crystal  space group  case  expt.  functional  remark  result
t-zirconium oxide(100)  -  8.9 Å thick layer  ZrO2 (tetragonal, P42/nmc): smallest direct gap 5.87 eV (film, nanostructure, 5 nm layers in Al2O3 nanolaminate, Al2O3 absorption subtracted, optical transmission and reflection)  HSEsol  -  theoretical direct gap Eg,dir 4.634 eV
PtNiFe4Co6  Fmm2  -  -  PW91  -  near-Fermi-level density of states (DOS, window half-width ≈ 0.4 eV) 1.053 states/eV per atom; spin polarisation near the Fermi level -55.52 %; largest local magnetic moment (spin contribution) 2.628 μB
ordered Cd0.5Zn0.5Se0.75S0.25  Fmm2  -  -  PW91  doubtful: it includes the strain energy of another functional's geometry  ΔHf -0.68 eV/atom
sinoite (disilicon dinitride oxide)  -  (010) facet, 8.3 Å thick layer  -  DFT (PBE)  doubtful: it includes the strain energy of another functional's geometry  surface energy 2.03 J/m^2
Bi3AsSe6  Cm  sheet, 2 layers  -  DFT-LDA  doubtful  electron affinity 5.16 eV
L12 Zn3Ti  Pm-3m  -  volume 15.20 Å³/atom (diffraction)  DFT (PBE)  -  V/N 14.7 Å3/atom
CrTi2N3  Immm  -  -  PET-OMat-S (machine-learned potential)  -  Hill shear modulus 132.7 GPa; E_VRH 336.4 GPa; polycrystalline Poisson's ratio ν (Hill average) 0.267; polycrystalline longitudinal sound velocity 8.612 km/s; aggregate shear-wave velocity VS 4.854 km/s; elastic Debye temperature θD 763.9 K
Sn3SiGe4  P-43m  -  -  DFT (PBE)  -  near-Fermi-level density of states (DOS, window half-width ≈ 0.4 eV) 0.070 states/eV per atom; E_mix (ref. SiGe and SnGe, both F-43m) 31.54 meV/atom
GeSb2Se4  R3m  sheet, 1 layer  -  HSE06 hybrid DFT  doubtful  valence band maximum below the vacuum level 4.97 eV
Ga3In3As5P  Cm  -  -  DFT (PBE)  doubtful: it includes the strain energy of another functional's geometry  E_mix (ref. InGaAs2 and InGaP2, both R3m) 9.676 meV/atom
Hg2In  I4/mmm  (100) surface, 9.2 Å film  -  LDA (VWN)  -  theoretical energy band gap 0.00 eV
Ge5Si3  Pmm2  neutral Ge vacancy (next to 1 Ge and 3 Si), 32-atom cell  -  r2SCAN meta-GGA  -  theoretical energy separation between the highest filled and lowest empty states 0.000 eV
ordered PbS0.5Se0.5(11-20)  R-3m  8.6 Å thick layer  -  DFT (PBEsol)  doubtful: it includes the strain energy of another functional's geometry  surface energy 0.36 J/m^2
KIn2Ga2  I4/mmm  -  -  DFT-LDA  -  theoretical energy band gap 0.00 eV
ordered GaSe0.5S0.5  P3m1  two-dimensional crystal, N = 2 layers  -  HSE06@PBE  doubtful  electron affinity 3.38 eV
ordered Si0.5Ge0.5(100)  Pmma  film thickness: 9.8 Å, termination: H  -  HSEsol  -  valence band maximum below the vacuum level 4.94 eV
4H-SnS2  P63mc  sheet, 3 layers  SnS2 (P-3m1): electron affinity 4.2 eV  PBE+D3(BJ)  -  electron affinity 5.34 eV
ordered Hf0.5Zr0.5O2  Pc  -  -  r2SCAN meta-GGA  -  shortest interatomic contact 2.030 Å
MgBaSi(100)  P4/nmm  6.9 Å thick layer  -  DFT (PBEsol)  -  near-Fermi-level density of states (DOS, window half-width ≈ 0.2 eV) 0.527 states/eV per atom
Sn2Pb3S5(010)  C2/m  11.7 Å thick layer  -  r2SCAN meta-GGA  -  electron affinity 2.99 eV
InHF2  P4/mmm  Sn substituting for In (Sn_In), substituted fraction x = 1/8  -  DFT (PBE)  -  cell length a 4.266 Å; unit-cell parameter c 3.742 Å; ⟨d⟩ from the doped site to its 2 NNs 1.789 Å; relative change in volume per atom 1.869 %
tetragonal AGS  -  neutral Ag-on-Ga antisite (Ag_Ga), simulation box of 32 atoms  -  r2SCAN meta-GGA  doubtful: the moment doesn't fit the electron count, so bands are partly filled on this k-mesh  total magnetization of the cell 1.135 μB; largest local magnetic moment (spin contribution) 0.110 μB
Al3Ag  -  slab model of the (11-20) surface, about 10 Å thick, with magnesium in place of the outermost silver  -  RPBE  doubtful  near-Fermi-level density of states (DOS, window half-width ≈ 0.2 eV) 0.473 states/eV per atom
alpha-gallia(0001)  -  9.1 Å thick layer  -  rSCAN  -  valence band maximum below the vacuum level 7.30 eV